r2SCAN predicts that Cu6NbWTe8 (P-4m2) has a lattice constant a of 8.368 Å and a lattice constant c of 5.949 Å.
PBEsol gives Rh on the Ta site (Rh_{Ta}) in wolframite-type GaTaO4 (1 of 4 replaced) a lattice constant a of 4.555 Å, a lattice constant b of 5.564 Å, a lattice constant c of 4.974 Å, a mean distance from the doped site to its 6 nearest neighbours of 1.966 Å and a change in volume per atom of -0.964 %.
r2SCAN predicts that P on the Ge site (P_{Ge}) (site 1 of 2) in GeSi3 (P-4m2) (1 of 12 replaced) has a lattice constant a of 3.894 Å, a lattice constant c of 16.29 Å, a mean distance from the doped site to its 4 nearest neighbours of 2.345 Å and a change in volume per atom of -0.682 %.
r2SCAN predicts that CaPd4Al6 (P-6m2) has a lattice constant a of 7.222 Å and a lattice constant c of 4.084 Å.
r2SCAN+D3(BJ) predicts that P on the S site (P_{S}) in Ga2SeS (R3m) (1 of 7 replaced) has a lattice constant a of 3.689 Å, a lattice constant c of 23.11 Å, a mean distance from the doped site to its 3 nearest neighbours of 2.326 Å and a change in volume per atom of -1.072 %.
r2SCAN predicts that Cu on the Si site (Cu_{Si}) in alpha-Pt2Si (1 of 8 replaced) (remark: doubtful: the cell's symmetry or starting geometry may have kept it from a lower structure) has a lattice constant a of 4.025 Å, a lattice constant c of 5.692 Å and a change in volume per atom of -0.522 %.
r2SCAN predicts that Bi substituting for Mo in A15 Mo3Al (Pm-3n) (1 in 24) has a lattice constant a of 4.983 Å, a mean distance from the doped site to its 14 nearest neighbours of 2.962 Å and a change in volume per atom of 2.244 %.
r2SCAN+D3(BJ) predicts that Ta2Mo3S5Se5 (Cm) has a lattice constant a of 12.62 Å, a lattice constant b of 3.308 Å, a lattice constant c of 14.74 Å, a density of 6.774 g/cm³, a mean distance to the nearest neighbour of 2.465 Å and a β of the conventional cell of 106.2 °.
r2SCAN predicts that InGaP2 (R-3m) has a lattice constant a of 3.997 Å and a lattice constant c of 40.11 Å.
r2SCAN+D3(BJ) predicts that Cl substituting for Se (site 2 of 3) in ZrPt2S3Se3 (P3m1) (1 in 12) has a lattice constant a of 3.653 Å, a lattice constant c of 16.62 Å, a mean distance from the doped site to its 3 nearest neighbours of 2.540 Å and a change in volume per atom of -0.026 %.
r2SCAN predicts that Ni3V2O8 (Cmce) has a lattice constant a of 5.877 Å, a lattice constant b of 11.37 Å and a lattice constant c of 8.199 Å. Measurements on it find a = 5.932, b = 11.385, c = 8.239 Å (299 K, diffraction, on the paper's own axes).
PBEsol gives Ag on the Sn site (Ag_{Sn}) in NiAs-type PtSn (P63/mmc) (1 of 16 replaced) a lattice constant a of 4.113 Å, a lattice constant c of 5.448 Å, a mean distance from the doped site to its 6 nearest neighbours of 2.779 Å and a change in volume per atom of -0.378 %.
r2SCAN predicts that Al on the Zn site (Al_{Zn}) in ZnSiN2 (I-42d) (1 of 8 replaced) has a lattice constant a of 4.437 Å, a lattice constant c of 8.301 Å, a mean distance from the doped site to its 4 nearest neighbours of 1.944 Å and a change in volume per atom of -0.132 %.
r2SCAN gives Ir3InAl2 (P4/mmm) a lattice constant a of 2.985 Å and a lattice constant c of 9.799 Å.
HSE06 predicts that Sb on the vanadium site (Sb_{V}) in Ca3V2O8 (C2/m) (1 of 8 replaced) has a lattice constant a of 10.07 Å, a lattice constant b of 5.565 Å, a lattice constant c of 6.757 Å, a mean distance from the doped site to its 4 nearest neighbours of 1.859 Å and a change in volume per atom of 1.742 %.
r2SCAN+D3(BJ) predicts that As substituting for S (site 1 of 6) in Hf2S3Se (P3m1) (16.7% As) has a lattice constant a of 3.632 Å, a lattice constant c of 24.28 Å, a mean distance from the doped site to its 3 nearest neighbours of 2.787 Å and a change in volume per atom of 0.245 %.